DFT results

At the PBE+D3(BJ) level, Sn3S2Se4 (space group P-3m1) shows a cell volume per atom of 25 Å^3/atom.
According to MACE-MPA-0 (machine-learned potential), MnFeNi2 (space group #47) (-1.5% biaxial strain parallel to (010)) has a cell volume per atom of 11 Å^3/atom.
At the DFT (PBE) level, TiSi (space group #65) (-3.6% strain applied along the [001] axis) shows a cell volume per atom of 15 Å^3/atom.
At the MACE-MPA-0+D3(BJ) (machine-learned potential) level, RbNaLi2Cl6 (space group #25) (P = 1.5 GPa) shows a cell volume per atom of 22 Å^3/atom.
At the DFT (PBEsol) level, beta-Pt2Si (+1.2% biaxial strain parallel to (0001)) shows a cell volume per atom of 14 Å^3/atom. Experiment gives unstrained Pt2Si (I4/mmm) a volume of 15.49 Å³/atom (diffraction).
According to MACE-MPA-0 (machine-learned potential), BaPbTi2O6 (space group #25) (remark: doubtful: it relaxed to a cell whose proportions differ from the given one's by over 8%) has a cell volume per atom of 14 Å^3/atom.
At the DFT (r2SCAN) level, TaWC2 (space group P4/mmm) (+3.6% biaxial strain in the (100) plane) shows a cell volume per atom of 11 Å^3/atom.
At the DFT (PBE) level, Si2GeO6 (space group #21) (+0.8% strain applied along the [100] axis) shows a cell volume per atom of 15 Å^3/atom.